Simulation summary

Ge<sub>3</sub>Si<sub>3</sub>N<sub>8</sub> (No. 174), under uniaxial strain of -3% in the [11-20] direction, other dimensions fixed by HSE06@PBE => calculated band gap 4.99 eV
cubic BaTiO<sub>3</sub> (No. 221) by HSE06 => calculated band gap 3.02 eV [experiment: band gap 3.41 eV (thermal gap from high-temperature equilibrium conductivity (above 600 C), conductivity minimum vs PO2)]
MoSSe, two-dimensional crystal, in-plane strain: +1%, biaxial by PBEsol => calculated band gap 1.55 eV
Ge<sub>3</sub>Si (No. 156), ε_[1-100] = +2.4%, uniaxial by B3LYP (remark: doubtful: the step to a band edge, which was taken from another method's bands, may not hold here) => calculated band gap 0.00 eV
Li<sub>2</sub>Cu<sub>2</sub>NCl (No. 71), +1% (010) biaxial strain by PBE0 => calculated band gap 3.43 eV
GaAlBN<sub>3</sub> (No. 8), at 8 GPa by LDA => calculated band gap 1.24 eV
willemite-II Si<sub>3</sub>N<sub>4</sub> (No. 220) by HSE06@PBE => calculated band gap 5.50 eV [experiment: Si3N4 (amorphous): band gap 5.0 eV (approximate value)]
LiSbTi<sub>2</sub>S<sub>6</sub> (No. 146), ε_[0001] = -0.75%, uniaxial by PBE0 => calculated band gap 1.67 eV
cubic SrHfO<sub>3</sub> (No. 221) by HSE06@PBE => calculated band gap 5.57 eV [experiment: band gap 6.1 eV (cubic perovskite)]
wurtzite GaP, -0.5% (0001) biaxial strain by GW (G0W0 from PBE) => calculated band gap 2.08 eV [experiment: GaP (P63mc): band gap 2.19 eV (nanostructure, film, 10 K, photoluminescence excitation)]
Cu<sub>2</sub>InGaO<sub>4</sub> (copper indium gallium oxide) (No. 164) by HSE06 => calculated band gap 1.87 eV
InAl<sub>3</sub>NAs<sub>3</sub> (No. 8), +3% biaxial strain in (001), no Poisson relaxation by BLYP+D3 => calculated band gap 0.43 eV
La<sub>2</sub>FeAlO<sub>6</sub> (lanthanum iron aluminum oxide) (No. 225) by LAK => calculated band gap 1.85 eV
ZrSSe (No. 160) by GFN1-xTB (tight binding) (remark: doubtful: it relaxed to a cell whose proportions differ from the given one's by over 8%) => calculated band gap 0.09 eV [experiment: ZrSSe (P-3m1): band gap 1.46 eV (single crystal, n-type, approximate)]
HfSSe (No. 156), under uniaxial strain of +1.5% in the [1-100] direction, other dimensions fixed by HSE06@PBE => calculated band gap 1.38 eV
Ga4As3Sb (Cm) by SCAN => calculated band gap 0.00 eV [experiment: GaAs0.75Sb0.25 (alloy, F-43m): band gap 1.08 eV (film, 300 K, photoemission)]
HfVO<sub>4</sub> (hafnium vanadium oxide) (No. 7), +1.5% (010) biaxial strain by PBE => calculated band gap 0.00 eV
Mo<sub>2</sub>SeTe<sub>3</sub> (No. 187), +1% biaxial strain in (0001), no Poisson relaxation by PBE0@PBE => calculated band gap 1.38 eV
ilmenite-type ZnSnO3 (R-3), +0.5% biaxial strain in the (10-10) plane by PBEsol => calculated band gap 1.37 eV [experiment: unstrained ZnSnO3 (R-3): band gap 3.7 eV (powder, optical absorption)]
Zn<sub>5</sub>HgSe<sub>2</sub>Te<sub>4</sub> (No. 156), lattice parameters set to Cd<sub>5</sub>HgSe<sub>2</sub>Te<sub>4</sub> values by HSE06 => calculated band gap 0.24 eV
InAlN<sub>2</sub> (indium aluminum nitride) (No. 156), +1% biaxial strain in (0001), no Poisson relaxation by HSE06@PBE => calculated band gap 2.01 eV [experiment: Al0.5In0.5N (alloy, wurtzite, P63mc): optical gap 2.56 eV (film, sputtered on sapphire, degenerate n-type 10^20-10^21 cm-3, Burstein-Moss shifted)]
B27 TiSi, ε_[100] = +2%, uniaxial by PBEsol => calculated band gap 0.00 eV [experiment: unstrained TiSi (Pnma): band gap 0 eV (metallic, no gap)]
ReLi<sub>2</sub>Cl<sub>6</sub> (rhenium lithium chloride) (No. 148) by HSE06@PBE (remark: not the ground state) => calculated band gap 2.66 eV
SnSb<sub>7</sub> (tin antimonide) (No. 160) by AM05 => calculated band gap 0.00 eV